Computed values

Compound, Symmetry, Case, experiment, Method, Remark, Result
As2In5PSb2, R3m, +1.5% (0001) biaxial strain, -, GGA-PBE, doubtful, mean density of states in a window of roughly ±0.2 eV centred on EF 0.048 states/eV per atom
Al6Cu2Rh, C2/m, under 15 GPa, -, r²SCAN, -, a-axis lattice constant 7.850 Å; length of lattice vector b 5.661 Å; c 6.313 Å; density ρ 4.962 g cm⁻³; mean nearest-neighbour distance 2.401 Å; shortest Rh–neighbor distance in the first coordination shell 2.420 Å
CaMg2As2, P-3m1, -, -, SevenNet-l3i5+D3(BJ) (machine-learned potential), -, bulk modulus B0 57 GPa
wurtzite indium antimonide, P63mc, -2% (0001) biaxial strain, -, GGA-PBEsol, -, E_strain 9.115 meV per atom; mean in-plane stress σ∥ (positive = tensile) -1.992 GPa
InGaSSe, R3m, +1.5% uniaxial strain along [11-20], -, LDA, -, reciprocal of the direction-averaged inverse hole effective mass 0.196 m_e
ZrSiO4, P2/c, at 8 GPa, -, GGA-PBEsol, -, CBM effective mass 1.55 m_e
CdHgSSe, P3m1, uniaxial [0001] strain of +0.8%, -, Stillinger-Weber (force field), -, V/N 26.5 Å3/atom
MgO2Zn, P3m1, -, -, SevenNet-l3i5 (machine-learned potential), -, ΔE relative to Cm -0.92 meV per atom
wurtzite AlP, P63mc, -, AlP (phase not stated): smallest direct gap 3.62 eV (77 K), LAK, -, calculated minimum vertical band gap 3.280 eV
AlN3Ti4, P63/mmc, +2% (0001) biaxial strain, -, PET-MAD-S 1.6 (machine-learned potential), -, minimum optical phonon frequency ω_min at the Γ point (imaginary modes negative) 71.22 cm⁻¹
GeIn2LaSi, I4mm, -, -, GGA-PBEsol, -, ΔHf -0.27 eV per atom
CaS8Ti4, R-3m, -, -, GGA-PBE, -, V/N 21.3 Å3/atom
MoN2W, P3m1, -, -, GGA-PBE, -, a-axis lattice constant 5.733 Å; c 5.722 Å; density ρ 12.55 g cm⁻³; mean nearest-neighbour distance 2.161 Å; shortest N–neighbor distance in the first coordination shell 2.140 Å; longest N–neighbour distance in the first coordination sphere 2.239 Å
SbB5N6, Cm, on the lattice of AlB5N6, -, rev-vdW-DF2, -, CBM effective mass 1.00 m_e
Li2MgO7Sb2, I4/mmm, -, -, GGA-PBE, -, a-axis lattice constant 3.925 Å; c 18.43 Å; density ρ 4.603 g cm⁻³; mean nearest-neighbour distance 2.036 Å; shortest O–neighbor distance in the first coordination shell 1.942 Å; longest O–neighbour distance in the first coordination sphere 2.080 Å
AlInO3, R3, -, -, GGA-PBEsol, -, ΔHf -2.25 eV per atom
cubic BaTiO3, Pm-3m, -1% uniaxial strain along [001], "unstrained BaTiO3 (Pm-3m): band gap 3.41 eV (thermal gap from high-temperature equilibrium conductivity (above 600 C), conductivity minimum vs PO2)", GW (G₀W₀@PBE), -, calculated VBM–CBM gap 3.02 eV
AlGaN2, P3m1, -0.75% (11-20) biaxial strain, -, LDA, -, V/N 10.6 Å3/atom
MgCd2ZnS4, P3m1, -1.2% uniaxial strain along [11-20], -, HSE06@PBE, -, calculated VBM–CBM gap 2.60 eV
rutile tin dioxide, -, -, "formation enthalpy -580.7 kJ/mol (tetragonal, 298 K)", GGA-PBE, -, ΔHf -1.61 eV per atom
Ir2NiPtSi4, Pm, -, -, SevenNet-0 (machine-learned potential), -, V/N 14.3 Å3/atom
Hg6O7Si2, C2/m, uniaxial [010] strain of +0.5%, "Hg6O7Si2 (C2/m): a = 11.755, b = 7.678, c = 5.991 Å (single crystal, single-crystal X-ray diffraction, on the paper's own axes); unstrained Hg6O7Si2 (edgarbaileyite, C2/m): density 9.13 g/cm³ (X-ray density)", GGA-PBEsol, -, a-axis lattice constant 11.78 Å; length of lattice vector b 7.656 Å; c 6.021 Å; density ρ 9.000 g cm⁻³; mean nearest-neighbour distance 1.838 Å; shortest Si–neighbor distance in the first coordination shell 1.624 Å
Ag4In, P-6m2, -, -, PBE+D3(BJ), -, mean density of states in a window of roughly ±0.2 eV centred on EF 0.248 states/eV per atom
CdNiO4, Amm2, -, -, rev-vdW-DF2, -, ΔHf -0.46 eV per atom
cubic strontium stannate, Pm-3m, under 16 GPa, SrSnO3 (Pnma) at ambient pressure: volume 13.07 Å³/atom (diffraction), rigid-ion Morse (force field), -, V/N 12.4 Å3/atom
MgCdZn2O4, R3m, -, -, GGA-PBEsol, -, V/N 12.8 Å3/atom
Br4FeRb, P4/mmm, -, -, r²SCAN+rVV10, -, magnetic moment 0.00 Bohr magnetons per atom
Li4TiCrO6, C2, -, -, r²SCAN, -, magnetic moment 0.17 Bohr magnetons per atom
Zr3Al3C5, P63/mmc, -3.6% biaxial strain in the (11-20) plane, -, GGA-PBEsol, -, V/N 11.4 Å3/atom
Ga6Al2P7As, P3m1, "+2.25% biaxial strain in the (0001) plane, other dimensions held", -, HSE06@PBE, -, calculated VBM–CBM gap 1.79 eV
Cl2PSbSn2, -, "two-dimensional crystal, at the lattice parameters of Sn2AsPCl2", -, r²SCAN, doubtful, ionization energy 4.98 eV
HfO6Pb2Sn, P4/mmm, -, -, PBE0, -, calculated VBM–CBM gap 4.33 eV